Crystal & Space group & Method & Volume [Å³ per atom] & expt. \\
\hline
Sc₂NiSi₃ & Amm2 & r²SCAN & 16.1 & - \\
Ba₆ZrS₈ & Fm3̄m & r²SCAN+rVV10 & 32.7 & - \\
Sc₂SiSe & I4₁/amd & r²SCAN+rVV10 & 20.3 & - \\
Sr₃Ge₂O₇ & I4/mmm & r²SCAN+rVV10 & 12.0 & - \\
NiAs-type chromium monoantimonide & P6₃/mmc & r²SCAN & 20.9 & volume 19.88 Å³/atom (diffraction) \\
La₈NiZn₇C₈ & Cm & r²SCAN & 20.0 & - \\
Pb₄GeTe₅ & R3̄m & optB86b-vdW & 32.8 & - \\
Mo11NiSi24 & P1 & r²SCAN & 13.3 & - \\
Ho₅BTe₄ & I4 & r²SCAN & 27.0 & - \\
dipotassium acetylide (K₂C₂) & I4₁/acd & r²SCAN & 26.3 & volume 26.00 Å³/atom (diffraction) \\
Ba₃Bi₂O₈ & R3̄m & HSE06 & 18.7 & - \\
Mg2HgZnTe4 & I-42m & r²SCAN & 32.8 & - \\
orthorhombic perovskite strontium tin oxide & Pnma & r²SCAN & 13.2 & volume 13.07 Å³/atom (diffraction) \\
CaScPd₂ & Fm3̄m & r²SCAN & 19.4 & - \\
Ho3P2Se & P-3m1 & r²SCAN & 22.7 & - \\
Mg₂FeIr₅B₂ & P4/mbm & r²SCAN & 12.8 & - \\
SrZrO3 & Cmcm & r²SCAN & 13.9 & SrZrO3 (Pnma): volume 13.79 Å³/atom (diffraction) \\
Li2ZrWO6 & R3 & r²SCAN & 10.7 & - \\
Ti₆C₃O₂ & C2/m & r²SCAN & 10.8 & - \\
Ti6InBi & Amm2 & r²SCAN & 18.5 & - \\
CrTiNbO6 & Pc & r²SCAN+U+rVV10 & 10.7 & - \\
Ba₁₆LaAg₈Sc₇O₃₂ & I4/mmm & r²SCAN & 18.4 & - \\
zircon-type YAsO4 & I41/amd & r²SCAN & 13.1 & volume 12.40 Å³/atom (diffraction) \\
SbAsS3 & Pnma & r²SCAN+rVV10 & 23.7 & - \\